Simulation summary

Formula	Symmetry	lab value	Method	Remark	Result
Pt₇Pd₆CoFe₄	Amm2, no. 38	-	r²SCAN	-	mass density 14.66 g/cm³; formation energy with respect to competing phases 1 meV/atom; crystal binding energy relative to isolated atoms 5.11 eV per atom; N(EF) 0.57 per eV per atom
La₂Li₂Ge₃	Cmcm, no. 63	volume = 21.55 Å³/atom (200 K, diffraction)	r²SCAN	-	V/N 21.8 Å³ per atom
Nb₅Sr₂O₉	P4/mmm, no. 123	-	r²SCAN	-	incompressibility 198 GPa
HfNiY₃N₅	P2₁/c, no. 14	-	r²SCAN	-	computed band gap 0.73 eV
Ga₄O₃	P2₁2₁2₁, no. 19	-	r²SCAN	-	E_form -1.39 eV per atom
VMg₃O₄	P2/c, no. 13	-	r²SCAN+U	-	mass density 4.11 g/cm³; formation energy with respect to competing phases 4 meV/atom
Ru5B2	P-6m2	-	r²SCAN	-	E_form -0.16 eV per atom
Nb2Mn	I4/mcm	-	r²SCAN	-	net magnetization 0.48 μB/atom
Cu₅Se₃	P4₂/mnm, no. 136	-	HSE06+D3	-	E_form -0.18 eV per atom
rock salt ScN	Fm-3m, no. 225	density = 4.21 g/cm³ (cubic, theoretical (fully dense) density), cohesive energy = 6.7 eV per atom (rock-salt)	r²SCAN	-	mass density 4.30 g/cm³; formation energy with respect to competing phases -280 meV/atom; crystal binding energy relative to isolated atoms 6.59 eV per atom
O3-type CrNaS₂	R-3m, no. 166	-	r²SCAN	the magnetic order is undecided	net magnetization 0.75 μB/atom
AlBiSe₂F₄	P-1, no. 2	-	r²SCAN+rVV10	-	V/N 18.6 Å³ per atom